## PbO in Pmn21, same cell size and shape as SnO
r2SCAN+rVV10 results
calculated smallest direct gap: 2.216 eV
measured: unstrained PbO (P4/nmm): smallest direct gap = 2.84 eV (300 K, optical absorption)

## CdSiP2 in Pna21
r2SCAN meta-GGA results
calculated smallest direct gap: 1.983 eV
measured: CdSiP2 (I-42d): smallest direct gap = 2.65 eV (298 K)

## stannite-type Cu2HgSiTe4
HISS+SOC results
calculated smallest direct gap: 1.004 eV

## CsKPdC2 in P3m1
sX-LDA results
calculated smallest direct gap: 2.724 eV
hole mass (harmonic mean over directions): 3.817 m_e

## stannite Cu2ZnGeSe4 in I-42m
CAM-B3LYP results
calculated smallest direct gap: 3.381 eV
measured: Cu2ZnGeSe4 (I-4): band gap = 1.38 eV (powder, diffuse reflectance)

## NaLaTe2 in P-3m1
PBEsol+D3(BJ)+SOC results
calculated smallest direct gap: 1.605 eV

## CsBaHgSb in F-43m
MS2 results
calculated smallest direct gap: 1.162 eV

## GaAl3P3As in Amm2
r2SCAN meta-GGA results
calculated smallest direct gap: 1.728 eV

## antifluorite Ca2Sn, uniaxial strain ε = +1% along [001]
HSE06 hybrid DFT results
calculated smallest direct gap: 1.189 eV
measured: unstrained Ca2Sn (PbCl2 type, Pnma): band gap = 0.9 eV

## CdIn2S4 in I-4
HSE06@PBE results
calculated smallest direct gap: 2.414 eV
measured: CdIn2S4 (Fd-3m): smallest direct gap = 2.62 eV (300 K, absorption)

## PbFCl-type LaSF
B3PW91 results
calculated smallest direct gap: 2.818 eV
measured: optical gap = 3.0 eV (tetragonal, PbFCl type, diffuse reflectance)

## Cs2LiGaCl6 in Fm-3m, at a pressure of 1 GPa
DFT (PBEsol) results
calculated smallest direct gap: 2.590 eV

## KNa2Au3SbP in R3m, +1.6% equibiaxial strain in (0001)
rev-vdW-DF2 results
calculated smallest direct gap: 0.557 eV

## chalcopyrite CuInSe2 in I-42d
HSE06 hybrid DFT results
calculated smallest direct gap: 0.772 eV
measured: band gap = 1.0 eV

## CdBe7S5Se3 in P3m1, +0.5% biaxial strain in the (0001) plane
DD-r2SCANH results
calculated smallest direct gap: 3.602 eV

## ZnTiO3 in P-1, +1% equibiaxial strain in (001)
HSE06 hybrid DFT results
calculated smallest direct gap: 5.009 eV
measured: unstrained ZnTiO3 (R-3): band gap = 3.1 eV

## CdHg2ZnTeS3 in Amm2
HSE06 hybrid DFT results
calculated smallest direct gap: 0.905 eV

## LaAgMo2O8 in I-4, at a pressure of 15 GPa
RS-DDH+SOC results
calculated smallest direct gap: 3.548 eV

## Ag2AuTlTiS4 in P-42m
HSE12 results
calculated smallest direct gap: 3.125 eV

## Sr3Sc2O6 in I4/mmm
vdW-DF3-opt1 results
calculated smallest direct gap: 2.595 eV

## Ga3PO7 in R3m
HSE06 hybrid DFT results
calculated smallest direct gap: 5.433 eV

## MgZn3Te4 in P3m1
GW (G0W0@PBE) results
calculated smallest direct gap: 2.259 eV
measured: MgZn3Te4 (alloy, F-43m): band gap = 2.4 eV (UV-vis-NIR transmittance)

## CaAuO2 in C2/m
DFT-LDA results
calculated smallest direct gap: 1.461 eV

## MgHgZnTe3 in Cm
HISS results
calculated smallest direct gap: 2.009 eV
hole mass (harmonic mean over directions): 0.287 m_e